DFT results

At the EAM (force field) level, ZrPt8 [I4/mmm] shows a volume of 16 Å³/atom.
According to DFT (PBEsol), Nb3Pd [No. 65] has a volume of 17 Å³/atom.
According to BEEF-vdW, CsInSe [No. 63] has a volume of 40 Å³/atom.
According to MS-PBEl, CaPbTe2 [No. 123] has a volume of 34 Å³/atom.
According to DFT (PBEsol), PbHg3Te4 [No. 215] has a volume of 37 Å³/atom.
At the HSEsol level, VPt3Zn2 [No. 123] shows a volume of 14 Å³/atom.
According to PET-OMat-S (machine-learned potential), CaWO4 [I41/a] (at 3 GPa) has a volume of 13 Å³/atom. In experiments on CaWO4 (I41/a) at ambient pressure, the volume is 13.02 Å³/atom (298 K, diffraction).
According to DFT-LDA, NaCaP [No. 189] has a volume of 21 Å³/atom.
At the GFN1-xTB (tight binding) level, Sn5Ge4Si3 [No. 156] shows a volume of 27 Å³/atom.
At the DFT-LDA level, ordered AlP0.5Sb0.5 [No. 26] shows a volume of 24 Å³/atom.
At the rVV10 level, Al2Se3 [Cm] shows a volume of 24 Å³/atom. In the lab, Al2Se3 (Cc) shows a volume of 24.63 Å³/atom (diffraction).
According to HSE06 hybrid DFT, MgPdZn2 [No. 123] has a volume of 15 Å³/atom.